crystal; space group; system; theory; result; observed
In3Se2S; Cm; sheet, N = 2 layers; PBE+D3(BJ); cleavage energy E_cl 0.3 J/m²; -
ZnMn(1 1 0) surface; Pm-3m; 10.4 Å thick layer; DFT-LDA; total magnetic moment per atom 1.6 μ_B/atom; -
Pd4Al3Ge; R3; Si substituting for Ge, 1 in 4; MACE-MPA-0 (machine-learned potential); energy of substitution -0.3 eV; -
body-centered cubic Pb; -; -; EAM (force field); atomic volume 31 Å^3/atom; Pb (Fm-3m): volume = 30.33 Å³/atom (diffraction)